Calculated properties

With r²SCAN, we obtain for tetragonal Fe-Co-Ga compound FeCo5Ga4 (P4/mmm) a net moment of 0.5 μB/atom.

Calculations on trigonal Ga4Al2Sb5As (P3m1) with HSE yield a theoretical least direct gap of 0.58 eV.

With G₀W₀@r2SCAN, we obtain for Be4Si (I4/m) a lifetime of electrons at 2 eV by G0W0 of 10.8 fs, an inelastic mean free path of electrons at 2 eV by G0W0 of 14.5 nm, an inelastic mean free path of electrons at 5 eV by G0W0 of 3.5 nm, a lifetime of holes at 2 eV by G0W0 of 7.3 fs and an inelastic mean free path of holes at 2 eV by G0W0 of 7.2 nm.

In experiments on Ag3PO4 (P-43n), the refractive index is 1.975 (powder, at 589 nm, grain immersion in index oils). With r2SCAN, of the electrons alone, at long wavelengths, we obtain for cubic Ag3PO4 a birefringence of 0.000 and a refractive index of 2.026.